{"formula": "γ-ZrH", "sg": "P42/mmc", "xc": "r2SCAN meta-GGA", "net magnetization [μB per atom]": 0.00}
{"formula": "CsDy5S8", "sg": "C2/m", "case": "start: r²SCAN", "xc": "GW (G₀W₀@r2SCAN)", "remark": "4f levels left out", "calculated band-gap energy [eV]": 3.70}
{"formula": "Ga4O8Sn", "sg": "C2/m", "xc": "r2SCAN+rVV10", "effective mass of electrons [m_e]": 0.28}
{"formula": "Cu5S4", "sg": "P3m1", "xc": "r2SCAN meta-GGA", "volume [A^3/atom]": 16.4}
{"formula": "Ce2Ga10Ni", "sg": "I4/mmm", "xc": "r2SCAN meta-GGA", "crystallographic density Dx [g cm⁻³]": 7.10, "energy relative to the most stable decomposition products [meV/atom]": -12, "cohesive energy (E_coh) [eV/atom]": 3.66, "density of states at the Fermi energy [per eV per atom]": 0.23}
{"formula": "Rb2MgCl4", "sg": "I4/mmm", "xc": "TDDFT on the F centre (PBE0, in an embedded cluster)", "TDDFT ⟨E_abs⟩ of the F center [eV]": 2.63, "photon energy hν of the lowest F-centre band component (TDDFT) [eV]": 2.41, "F-center band splitting (TDDFT) [eV]": 0.32}
{"formula": "ZrTe5", "sg": "Cmcm", "xc": "rev-vdW-DF2", "E_f [eV/atom]": -0.48}
{"formula": "CaFeMgNaO12Si4", "sg": "C2", "xc": "r2SCAN+U", "calculated smallest direct gap [eV]": 3.14}
{"formula": "Cu2GeSeS2", "sg": "Imm2", "xc": "HSE06 hybrid DFT", "calculated band-gap energy [eV]": 0.68}
{"formula": "I3La3P", "sg": "I4132", "case": "(100) slab", "xc": "r2SCAN meta-GGA", "E_vac − EF [eV]": 2.64}
{"formula": "stannite-type Cu2GeMnTe4", "xc": "r2SCAN meta-GGA", "modulus of rigidity [GPa]": 22, "Young's modulus [GPa]": 57}
{"formula": "SiTe", "sg": "R-3m", "case": "(0001) surface", "xc": "r2SCAN+rVV10", "surface formation energy [J m⁻²]": 0.15}
{"formula": "IMnS", "sg": "Pmmn", "case": "(001) slab", "xc": "r2SCAN+rVV10", "E_vac − EF [eV]": 5.61}
{"formula": "CLu2Te", "sg": "P63/mmc", "case": "(10-10) slab", "xc": "r2SCAN+rVV10", "E_vac − EF [eV]": 3.96}
{"formula": "CuGaSTe", "sg": "I212121", "xc": "r2SCAN meta-GGA", "modulus of rigidity [GPa]": 31, "Young's modulus [GPa]": 81}
{"formula": "AlC3Ta4 MAX phase", "case": "dilute limit of Ni doping", "xc": "r2SCAN meta-GGA", "solution energy of Ni [eV]": 0.14, "solution energy of Ni at the solubility limit [eV]": 1.50, "volume change per Ni solute atom [Å3]": -3.1}
{"formula": "KO6SbW", "sg": "Ima2", "xc": "r2SCAN+rVV10", "net magnetization [μB per atom]": 0.00}
{"formula": "LaAgO2", "sg": "R-3m", "xc": "B3LYP", "E_f [eV/atom]": -2.47}
{"formula": "C3In2Zr5", "sg": "R-3m", "xc": "r2SCAN meta-GGA", "modulus of rigidity [GPa]": 98, "Young's modulus [GPa]": 238}
{"formula": "pyrochlore O7Sn2Ta2", "xc": "r2SCAN meta-GGA", "net magnetization [μB per atom]": 0.00}
{"formula": "PtC6N4H12Cl2", "sg": "P-1", "xc": "r2SCAN+rVV10", "volume [A^3/atom]": 10.6, "observed": "volume = 11.15 Å³/atom (100 K, diffraction)"}
{"formula": "P3Ru", "sg": "P-1", "xc": "HSE06 hybrid DFT", "calculated band-gap energy [eV]": 1.97}
{"formula": "Be4Nb", "sg": "I4/mmm", "case": "(110) slab", "xc": "r2SCAN meta-GGA", "E_vac − EF [eV]": 4.61}
{"formula": "chalcopyrite zinc tin diphosphide", "xc": "G0W0 with spin-orbit coupling", "calculated band-gap energy [eV]": 1.64, "observed": "band gap = 1.45 eV (chalcopyrite, 300 K, direct, undoped)"}
{"formula": "monoclinic LaTaO4", "sg": "P21/c", "case": "V on Ta's site", "xc": "the study of a defect (r2SCAN, against HSE06's band edges)", "ΔHf of the defect at EF = E_VBM + Eg/2 in its most favorable growth limit [eV]": 1.47}
{"formula": "calcium metaniobate", "sg": "Pm-3", "xc": "HSE06 hybrid DFT", "net magnetization [μB per atom]": 0.00}
{"formula": "Na2CrF4", "sg": "P21/c", "xc": "a search for hops corrected in HSE06 (with a learned potential, which alone relaxed some or all structures)", "HSE06 migration energy for vacancy-mediated F diffusion along the most favorable pathway [eV]": 0.483}
{"formula": "telluronevskite (Bi3Se2Te)", "xc": "HSE06 hybrid DFT", "calculated band-gap energy [eV]": 0.00}
{"formula": "CoNiTa4", "sg": "I422", "xc": "r2SCAN meta-GGA", "volume [A^3/atom]": 15.4}
{"formula": "C2CrTi", "sg": "P63/mmc", "case": "(10-10) slab", "xc": "the study of adsorption in HSE06+D4 (starting from r2SCAN's structures)", "ΔE_O* (HSE06+D4) [eV]": -0.699}
{"formula": "Cs2GdI6Na", "sg": "Fm-3m", "xc": "HSE06 hybrid DFT", "calculated smallest direct gap [eV]": 3.98}
{"formula": "Nb7Ru6B8", "sg": "P6/m", "case": "(21-31) surface", "xc": "r2SCAN meta-GGA", "surface formation energy [J m⁻²]": 3.00}